crystal	symmetry	case	experiment	method	remark	result
orthorhombic AuIn	Pnma, no. 62	-	-	r2SCAN+SOC	-	volume 21 A^3/atom
tetragonal NiO$_{4}$Sr$_{2}$	I4/mmm, no. 139	spins alternating (101) planes	-	r²SCAN	doubtful: it includes the strain energy of another functional's geometry	energy with respect to the ferromagnetically initialized state -0.99 meV per Ni atom
rock-salt OSr	-	-	shear modulus 59.1 GPa (rock salt, single crystal, 298 K, Hill average from single-crystal constants, ultrasonic pulse), Young's modulus 142.3 GPa (300 K, Hill average of single-crystal elastic constants), C11 160.1 GPa (cubic, single crystal, 300 K), C12 45 GPa (ultrasonic pulse-echo), C44 56 GPa (single crystal, single-crystal ultrasonics)	PBEsol	-	Hill-averaged shear modulus G$_{H}$ 59.68 GPa; modulus of elasticity (Hill average) 147.8 GPa; elastic stiffness constant C$_{11}$ 184.4 GPa; elastic stiffness constant C$_{12}$ 48.90 GPa; elastic stiffness constant C$_{44}$ 54.83 GPa
triclinic Au$_{3}$Ba$_{8}$Cu$_{3}$Zn$_{2}$	P1, no. 1	-	-	r²SCAN	-	volume 34 A^3/atom
In2CuSn	Fm-3m	at 4 GPa	-	rSCAN	-	volume 21 A^3/atom
rhombohedral CsF$_{3}$Sn	R3c, no. 161	-	-	LDA	-	conduction-band effective mass 0.71 m0
ReW2S6	No. 8	-	-	vdW-DF2	-	density of states within about 0.2 eV of the Fermi energy 0.563 states/eV per atom
trigonal Co$_{3}$In$_{2}$	P-3m1, no. 164	-	-	r²SCAN	-	transverse acoustic velocity v$_{T}$ in polycrystalline form 2.358 km/s; Debye characteristic temperature from elastic data 311.5 K
trigonal B$_{5}$Ga$_{3}$N$_{5}$P$_{3}$	P3m1, no. 156	-	-	vdW-DF3-opt1	doubtful: it includes the strain energy of another functional's geometry	enthalpy of formation 0.0 eV atom⁻¹
monoclinic MgNiPdSi$_{2}$Sr	P2/m, no. 10	-	-	r²SCAN	-	unit cell dimension a 7.265 angstrom; cell parameter along the b axis 4.187 angstrom; unit-cell parameter c 7.277 angstrom; calculated density 5.000 g/cc; mean distance to the closest neighbouring atom 2.577 angstrom; conventional unit cell angle β 90.21 deg
tetragonal O$_{5}$Ti$_{4}$	I4/m, no. 87	+2% biaxial strain in the (100) plane	-	HSE06	-	volume 10 A^3/atom
orthorhombic ordered MgMo$_{0.75}$W$_{0.25}$N$_{2}$	Imm2, no. 44	-2% biaxial strain in the (001) plane	-	evGW0@r2SCAN	-	calculated VBM–CBM gap 1.2 eV